Computed values

Formula; Space group; Method; Theoretical energy band gap [eV]; measured
ordered CdSe0.2Te0.8; R3m; revPBE; 0.54; CdSe0.2Te0.8 (alloy, F-43m): band gap 1.43 eV (photoluminescence)
ordered Zr0.125Ti0.875Si; Amm2; AM05; 0.00; -